{"formula": "monoclinic Cs5F4I", "sg": "C2/m", "xc": "PET-MAD-S 1.6 (machine-learned potential)", "volume per atom [Å3/atom]": 33.7}
{"formula": "monoclinic CrSc2CuO6", "sg": "C2/m", "xc": "PET-OMat-S (machine-learned potential)", "remark": "doubtful: it relaxed to a cell whose proportions differ from the given one's by over 8%", "volume per atom [Å3/atom]": 11.2}
{"formula": "rhombohedral AuYSTe", "sg": "R-3m", "xc": "r2SCAN+D3(BJ)", "volume per atom [Å3/atom]": 25.0}
{"formula": "orthorhombic R-13", "sg": "Cmc2_1", "case": "under 6 GPa pressure", "xc": "r2SCAN+D3(BJ)", "volume per atom [Å3/atom]": 12.0}
{"formula": "tetragonal HfTa2C2Si", "sg": "I4mm", "xc": "HSE06 hybrid DFT", "volume per atom [Å3/atom]": 14.4}
{"formula": "Ti6AlSi", "sg": "P-6m2", "xc": "PET-OMat-S (machine-learned potential)", "volume per atom [Å3/atom]": 16.1}
{"formula": "cubic RuTa3", "sg": "Fm-3m", "xc": "DFT (PBEsol)", "volume per atom [Å3/atom]": 16.3}
{"formula": "CuAu-type copper indium diselenide", "case": "+3% (001) biaxial strain", "xc": "DFT-LDA", "volume per atom [Å3/atom]": 24.5, "measured": "unstrained CuInSe2 (I-42d): volume 24.29 Å³/atom (diffraction)"}
{"formula": "trigonal NbSnAsO6", "sg": "P312", "xc": "SOGGA", "volume per atom [Å3/atom]": 11.7}
{"formula": "orthorhombic Ti2CN", "sg": "Pnnm", "xc": "DFT (PBEsol)", "volume per atom [Å3/atom]": 9.6}
{"formula": "orthorhombic Bi3Sn", "sg": "Pmm2", "xc": "HSE06 hybrid DFT", "volume per atom [Å3/atom]": 32.3}
{"formula": "monoclinic Pb2CaTeO6", "sg": "C2/m", "xc": "MS-PBEl", "volume per atom [Å3/atom]": 14.8}
{"formula": "TaAlC2", "sg": "P4/mmm", "xc": "HSE06 hybrid DFT", "volume per atom [Å3/atom]": 10.4}
{"formula": "rhombohedral AlBN2", "sg": "R3m", "case": "+1.5% [0001] uniaxial strain", "xc": "DFT (PBEsol)", "volume per atom [Å3/atom]": 8.3}
{"formula": "rhombohedral Ga3In4N2As5", "sg": "R3m", "xc": "r2SCAN meta-GGA", "volume per atom [Å3/atom]": 22.6}
{"formula": "tetragonal Al3PAs2", "sg": "I-4m2", "case": "+1% (001) biaxial strain", "xc": "PBEsol+D3", "volume per atom [Å3/atom]": 22.0}